crystal, space group, case, method, remark, theoretical band gap Eg [eV], observed
tetragonal CdPbO2, P4mm, -, DFT (LDA), -, 0.18, -
monoclinic Zr2TiN3, C2/m, uniaxial strain ∥ [010]: -1.6%, DFT-PBE, -, 0.00, -
monoclinic Zr3Nb3CN5, Cm, in the unit cell of Ta3Nb3CN5, DFT (r2SCAN), -, 0.00, -
tetragonal ordered W0.75Mo0.25O3, I4mm, +1% biaxial strain parallel to (001), HSE06@PBE, -, 1.97, -
Hf2WTi2C5, R3m, "+2.25% uniaxial strain along [1-100], other dimensions held", DFT-PBE, -, 0.00, -
tetragonal InAl2N3, I-4m2, in the unit cell of GaAl2N3, HSE06@PBE, -, 3.54, -
rhombohedral manganese(II) chloride, R-3m, in the unit cell of CoCl2, hybrid DFT (HSE06), -, 4.15, -
Ge3Si3N8, P-6, -1% biaxial strain in the (0001) plane, HSE06@PBE, -, 4.89, -
Ru2GeSi, P21, +3% uniaxial strain along [100], HSEsol, "doubtful: the step to a band edge, which was taken from another method's bands, may not hold here", 0.41, "unstrained RuSi0.5Ge0.5 (alloy, P213): band gap = 0.2 eV (electrical transport)"
monoclinic ZrPt3Se8, C2/m, uniaxial strain ∥ [001]: +3%, PBE+D3(BJ), -, 0.00, -
tetragonal germylene, P4_32_12, -, HSE06@PBE, "doubtful: the k-points may have missed a band edge, or a crossing of bands", 1.60, -
hexagonal BaAu5, P6/mmm, uniaxial strain ∥ [1-100]: +4.5%, PBEsol+SOC, -, 0.00, "unstrained BaAu5 (P6/mmm): band gap = 0 eV (a metal, no gap)"
trigonal In6PAs5, P3m1, -, PBE0, -, 1.21, -
Ba3SrTa2O9, P-3m1, -, HSE06@PBE, -, 5.27, -
orthorhombic lutetium tantalate, Cmmm, -, hybrid DFT (HSE06), -, 4.24, -
zinc-blende beryllium oxide, -, -1.6% biaxial strain parallel to (111), GW (G0W0 from PBE), -, 9.37, "unstrained BeO (wurtzite, P63mc): band gap = 10.6 eV"